First-principles data

r2SCAN+SOC run on LaCuAuGe2 in I-4m2, No. 119 finished: mean density of states in a window of roughly ±0.4 eV centred on E_F = 0.266 states/eV per atom
HISS run on ScFe4As2 in P42/mnm finished: mean density of states in a window of roughly ±0.4 eV centred on E_F = 0.240 states/eV per atom, DOS spin polarization near E_F = -54.01 %, largest atomic spin magnetic moment = 2.901 μ_B
GGA-PBEsol run on Co7Ga in Fm-3m, No. 225 finished: mean density of states in a window of roughly ±0.4 eV centred on E_F = 1.398 states/eV per atom, DOS spin polarization near E_F = -54.69 %, largest atomic spin magnetic moment = 1.508 μ_B
GGA-PBEsol run on Pt6Ni5Al in C2/m, No. 12, Ir_Pt center (next to 1 Al, 7 Ni and 4 Pt), 16.7% Ir finished: mean density of states in a window of roughly ±0.4 eV centred on E_F = 1.400 states/eV per atom, DOS spin polarization near E_F = -10.65 %, net spin magnetic moment per cell = 1.784 μ_B, largest atomic spin magnetic moment = 0.431 μ_B
vdW-DF2 run on Au4Ga3Sn3 in P3m1, No. 156, v_Au⁰ center (site 4 of 4), 40-atom cell finished: mean density of states in a window of roughly ±0.4 eV centred on E_F = 0.377 states/eV per atom
HSEsol run on Hf2Ge in I4/mcm, No. 140, Sr_Hf center, 1 in 16 finished: mean density of states in a window of roughly ±0.4 eV centred on E_F = 0.414 states/eV per atom
r²SCAN run on LaYAgCu in F-43m finished: mean density of states in a window of roughly ±0.4 eV centred on E_F = 0.800 states/eV per atom
r²SCAN run on Mo3Se3I in R-3, No. 148, v_I⁰ center, 28-atom cell finished: mean density of states in a window of roughly ±0.4 eV centred on E_F = 0.471 states/eV per atom
r²SCAN run on Ag2Cu3Al2 in R3m, No. 160, v_Ag⁰ center (next to 9 Ag and 3 Cu), 28-atom cell finished: mean density of states in a window of roughly ±0.4 eV centred on E_F = 0.299 states/eV per atom
r2SCAN+rVV10 run on NiCu15 in P-6m2, No. 187, O_i⁰ center, 48-atom cell finished: mean density of states in a window of roughly ±0.4 eV centred on E_F = 0.337 states/eV per atom
GGA-PBEsol run on YIr3B2 in P6/mmm, No. 191, C_B center, 1 in 12 finished: mean density of states in a window of roughly ±0.4 eV centred on E_F = 0.333 states/eV per atom
MS-PBEl run on TiMnFe4 in F-43m, No. 216 (remark: doubtful) finished: mean density of states in a window of roughly ±0.4 eV centred on E_F = 0.636 states/eV per atom, DOS spin polarization near E_F = 6.91 %, largest atomic spin magnetic moment = 3.693 μ_B
GGA-PBEsol run on LaPtGa3 in Fmm2, No. 42 finished: mean density of states in a window of roughly ±0.4 eV centred on E_F = 0.460 states/eV per atom
r²SCAN run on Heusler NbCo2Al finished: mean density of states in a window of roughly ±0.4 eV centred on E_F = 0.247 states/eV per atom, DOS spin polarization near E_F = 90.62 %, largest atomic spin magnetic moment = 1.179 μ_B [lab value: ordered moment = 0.67 μB (for Co)]
r²SCAN run on Cr3Si-type Mo3Al, In_Al center, 6.25% In finished: mean density of states in a window of roughly ±0.4 eV centred on E_F = 0.439 states/eV per atom
HISS run on Mg4Rh3Ni in R-3m, No. 166 finished: mean density of states in a window of roughly ±0.4 eV centred on E_F = 0.340 states/eV per atom
r2SCAN+SOC run on TiNbCSn in P-3m1, No. 164 finished: mean density of states in a window of roughly ±0.4 eV centred on E_F = 0.486 states/eV per atom
HSE run on A15 tungsten, Co_W center (14-fold site), 1 in 32 finished: mean density of states in a window of roughly ±0.4 eV centred on E_F = 0.296 states/eV per atom, DOS spin polarization near E_F = 4.42 %, net spin magnetic moment per cell = 2.702 μ_B, largest atomic spin magnetic moment = 2.283 μ_B
GGA-PBEsol run on TaNi6Zn in P-6m2, No. 187, Zn_Ni⁰ center (site 1 of 2), 24-atom cell (remark: doubtful: the average over energy may be far from the value at the Fermi level itself, and can even change the other way) finished: mean density of states in a window of roughly ±0.4 eV centred on E_F = 0.593 states/eV per atom
HSE run on K2MgCoH6 in P-3, No. 147, Li_i⁰ center, 30-atom cell finished: mean density of states in a window of roughly ±0.4 eV centred on E_F = 0.193 states/eV per atom
r2SCAN+rVV10 run on CaFe4Sb12 in Im-3, No. 204 finished: mean density of states in a window of roughly ±0.4 eV centred on E_F = 0.394 states/eV per atom, DOS spin polarization near E_F = -80.64 %, largest atomic spin magnetic moment = 0.878 μ_B
HSE run on Sc2SbS in R3m, No. 160, v_Sc⁰ center (site 2 of 2), 28-atom cell finished: mean density of states in a window of roughly ±0.4 eV centred on E_F = 0.434 states/eV per atom
GGA-PBEsol run on Zr3Pt2Ni in P2_1/m, No. 11 finished: mean density of states in a window of roughly ±0.4 eV centred on E_F = 0.752 states/eV per atom
rVV10 run on NbW4S8Se2 in Cm, neutral S vacancy (site 1 of 8), 30-atom cell finished: mean density of states in a window of roughly ±0.4 eV centred on E_F = 0.327 states/eV per atom